DFT results

crystal & symmetry & method & result & experimental value \\
\hline
Bi2Na5Rb & #71 & r2SCAN+rVV10 & net magnetization 0.00 μB per atom & - \\
chalcopyrite GaAgTe2 & - & HSE & calculated smallest direct band-gap energy E_g,dir 1.23 eV; calculated E_g (with SOC) 1.01 eV & band gap 1.32 eV (chalcopyrite, 300 K), band gap 1.32 eV \\
TaCoCa2O6 & #14 & r2SCAN+U & modulus of elasticity in shear 110 GPa; Young's modulus 279 GPa & - \\
In3Te2Se2 & #12 & r2SCAN+rVV10 & average volume per atom 27.9 Å³/atom & - \\